First-principles data

Formula  Space group  Case  Method  Remark  Calculated bandgap energy [eV]  experimental value
rhombohedral ordered In0.5Al0.5P0.5Sb0.375As0.125  R3m, rhombohedral  -  LDA  doubtful: the gap is so narrow that the bands may be crossed or inverted  0.14  -
Sn4S5Se3  Cm  -1.6% uniaxial strain along [100]  HSE06@PBE  -  1.20  unstrained SnS1.25Se0.75 (alloy, P-3m1): optical gap 1.71 eV (300 K, piezoreflectance)
TiTa2NbCo8  R3m  -  PBE  -  0.00  -
trigonal InBN2  P3m1, trigonal  -  HSEsol  -  1.89  -